LuO8V2Y in I-4m2; r²SCAN+D3(BJ)-ATM; ΔE_f -3.29 eV/atom
half-Heusler GeNiZr in F-43m; PET-OMat-S (machine-learned potential); ΔE_f -0.77 eV/atom
C15 TaV2; r2SCAN; lattice parameter a 7.101 Å; density 10.49 g/cm³; mean nearest-neighbour distance 2.655 Å; shortest bond length from V to its first coordination sphere 2.510 Å; longest center-to-vertex distance in the V coordination polyhedron 2.510 Å [measured: a = 7.16 Å (diffraction)]
Cd2MgPbSSe2Te in P1; r2SCAN (remark: doubtful); harmonic average of the effective mass of holes over crystal directions 0.739 m_e
GeLi2 in Cmcm; PBEsol; frequency of the lowest Γ-point optical mode (negative values denote imaginary frequencies) 27.67 1/cm
strontium fluorosilicate (SrSiF6) in R-3, at the lattice parameters of CaSiF6; r2SCAN; mean nearest-neighbour distance 1.786 Å; average Sr-site bond length (6 nearest neighbors) 2.446 Å
β-vanadia, +2.4% (001) biaxial strain; PET-OMAD-S+D3(BJ) (machine-learned potential); frequency of the lowest Γ-point optical mode (negative values denote imaginary frequencies) 53.97 1/cm
omega-phase zirconium; N12-SX; calculated band gap 0.00 eV [measured: band gap 0 eV (ω, a metal, no gap)]
CdMg5Sn2Zn4 in I4/mmm; r2SCAN; ΔE_f -0.02 eV/atom
V3W5 in Im-3m; optB88-vdW; ΔE_f -0.09 eV/atom
AuTe2Ti6 in P-62m; AM05; calculated band gap 0.00 eV
Cs2HgPo2 in C2/m, uniaxially strained by +1.5% along [001]; HSE06; calculated E_g^dir 1.837 eV
Br4HgV in C2/m; rVV10 (remark: not the ground state); D(E) averaged from about 0.2 eV below to about 0.2 eV above E_F 0.599 states/eV per atom; spin polarization P close to the Fermi level 75.16 %; G_VRH 9.26 GPa; Hill-averaged Young's modulus 24.61 GPa; maximum spin magnetic moment on a single atom 2.406 μ_B; isotropic Poisson ratio (VRH) 0.329
aluminium oxide (Al2O3) in P63/mmc, at 12 GPa; DD-r²SCANH; calculated band gap 8.54 eV [measured: Al2O3 (R-3c) at ambient pressure: band gap 8.8 eV]
AgAl4Si in I41/amd; PBEsol; D(E) averaged from about 0.4 eV below to about 0.4 eV above E_F 0.319 states/eV per atom
Ti5NbC3N3 in P3m1; PET-MAD-S 1.6 (machine-learned potential); c44 191.3 GPa; isotropic Poisson ratio (VRH) 0.238; longitudinal sound velocity v_l (polycrystalline) 9.337 km/s; S-wave velocity of the polycrystalline material 5.478 km/s; Θ_D (elastic) 837.1 K
MoS3TaTe in P3m1, +2% (0001) biaxial strain; rVV10 (remark: doubtful: two programs disagree under rVV10); D(E) averaged from about 0.2 eV below to about 0.2 eV above E_F 0.488 states/eV per atom
Ca2CdTe3 in P-3m1; r2SCAN; average volume per atom 31.1 Å³/atom
InNi6Ta in P4/mmm; PBEsol; compression modulus 208 GPa
STeW in R3m, -1% (0001) biaxial strain; rVV10 (remark: without LO-TO splitting); highest phonon wavenumber at q = 0 (without LO–TO splitting) 383 1/cm
Ti3NbN4 in Pm-3m; PET-OMAD-S (machine-learned potential); compression modulus 275 GPa
Rb2ZnCl2Br2 in I4/mmm; HISS; calculated band gap 4.77 eV
2H delafossite CuO2Y; r2SCAN (remark: without LO-TO splitting); highest phonon wavenumber at q = 0 (without LO–TO splitting) 733 1/cm
Co2Ir3Ti3 in P-62m, uniaxially strained by -1.2% along [0001]; PBEsol (remark: without LO-TO splitting); highest phonon wavenumber at q = 0 (without LO–TO splitting) 282 1/cm